First-principles data

CrMn$_{2}$Fe$_{2}$B$_{5}$ [Cmcm, No. 63]
functional: DFT-PBE
E$_{form}$: -0.44 eV atom⁻¹

NaBa2GdTe4 [I-42d]
functional: r2SCAN+rVV10
remark: the magnetic order is undecided
net magnetic moment μ: 0.88 μB per atom

U$_{3}$Pt$_{2}$AuGa$_{3}$ [P$\bar{6}$2m, No. 189]
functional: DFT (r2SCAN)
ρ$_{calc}$: 13.74 g/cm3
ΔE vs. competing phases: 15 meV atom⁻¹
cohesion energy: 5.12 eV atom⁻¹
DOS at E$_{F}$: 0.64 per eV per atom

Al$_{2}$SiCN$_{2}$ [P6$_{3}$mc, No. 186]
functional: DFT (r2SCAN)
E$_{form}$: -1.16 eV atom⁻¹

NaAlSn$_{2}$ [I$\bar{4}$2d, No. 122]
functional: DFT-PBE
net magnetic moment μ: 0.00 μB per atom

YbAuSb [P6$_{3}$mc, No. 186]
functional: DFT (r2SCAN)
rigidity modulus: 26 GPa
Young's modulus of elasticity: 68 GPa

MgNi$_{2}$B$_{2}$ [C2/c, No. 15]
functional: DFT (r2SCAN)
volume: 10.8 Å^3/atom

Y$_{3}$Co$_{2}$Ni$_{7}$ [R$\bar{3}$m, No. 166]
functional: DFT (r2SCAN)
highest magnetic moment on any atom: 1.78 μB
saturation magnetization: 0.31 T
modulus of the electron spin polarization P(E$_{F}$): 51 %
magnetic energy difference ΔE = E$_{other}$ − E$_{FM}$ (lowest-energy other order): 6 meV per magnetic atom

Ni$_{8}$MnS$_{8}$ [Fm$\bar{3}$m, No. 225]
functional: DFT (r2SCAN)
net magnetic moment μ: 0.05 μB per atom

Mn(AsF6)2 [I-42d]
functional: r2SCAN+U
remark: the magnetic order is undecided
net magnetic moment μ: 0.00 μB per atom

beta-copper(I) azide
functional: r2SCAN+rVV10
net magnetic moment μ: 0.00 μB per atom

FeCrF6 [R-3]
functional: DFT (r2SCAN)
ρ$_{calc}$: 3.83 g/cm3
cohesion energy: 4.54 eV atom⁻¹

ordered Mg$_{0.75}$Cd$_{0.25}$S [Pm, No. 6]
functional: HSEsol
calculated band gap E$_{g}$: 3.63 eV

VO(OH) [Pna21], pH: 12.5
functional: a Pourbaix diagram (r2SCAN+rVV10, with tabulated energies of ions and oxides)
Pourbaix decomposition energy at pH 12.5 and 1.23 V: 0.56 eV atom⁻¹
atomic fraction lost to dissolution or gas evolution at pH 12.5 and 1.23 V (excluding O and H): 100 %
volume of O-bearing solid corrosion products normalized to the volume of material consumed (pH 12.5, 1.23 V): 0.0

chromium(III) arsenite [P6$_{3}$22, No. 182]
functional: r2SCAN+rVV10
E$_{form}$: -1.90 eV atom⁻¹

cesium bismuth indium iodide Cs2BiInI6 [Fm-3m, #225]
functional: DFT (r2SCAN)
E$_{form}$: -1.06 eV atom⁻¹